{"compound": "TaZrV2N4", "space_group": "#25", "method": "HSE12s", "mean atomic volume [Å^3/atom]": 9.9}
{"compound": "Na4GaICl4", "space_group": "#12", "method": "r2SCAN+rVV10", "mean atomic volume [Å^3/atom]": 24.9}
{"compound": "CoPdAg2In", "space_group": "#156", "method": "DFT-HSE06", "mean atomic volume [Å^3/atom]": 18.7}
{"compound": "ordered Sr0.5Ca0.5YAu2Zn2", "space_group": "#12", "system": "(001) in-plane biaxial strain of +2.4%", "method": "HISS", "mean atomic volume [Å^3/atom]": 23.3}
{"compound": "HfZr2S2Se4", "space_group": "#156", "system": "at 6 GPa", "method": "MACE-MPA-0+D3(BJ) (machine-learned potential)", "mean atomic volume [Å^3/atom]": 21.1}
{"compound": "ordered InGa0.5Al0.5O3", "space_group": "#187", "system": "(0001) in-plane biaxial strain of +1.6%", "method": "PET-OMAD-S (machine-learned potential)", "mean atomic volume [Å^3/atom]": 11.5}
{"compound": "HgGa2Se2", "space_group": "R-3m", "method": "PBEsol0", "mean atomic volume [Å^3/atom]": 26.7}
{"compound": "CuPN2", "space_group": "#122", "system": "+0.75% uniaxial strain parallel to [110]", "method": "SG4", "mean atomic volume [Å^3/atom]": 9.5}
{"compound": "Sr2CaPbTe4", "space_group": "#10", "method": "DFT-HSE06", "mean atomic volume [Å^3/atom]": 35.7}
{"compound": "NbRhSn half-Heusler", "system": "-0.75% uniaxial strain parallel to [111]", "method": "OFR2", "mean atomic volume [Å^3/atom]": 19.2, "expt.": "unstrained NbRhSn (F-43m): volume 19.21 Å³/atom (diffraction)"}
{"compound": "NiSiO3", "space_group": "#148", "system": "-2.25% uniaxial strain parallel to [0001]", "method": "rigid-ion Morse (force field)", "mean atomic volume [Å^3/atom]": 9.0}
{"compound": "ordered Cd0.5Mg0.5S0.25Te0.75", "space_group": "#156", "method": "DFT-r2SCAN", "mean atomic volume [Å^3/atom]": 31.7}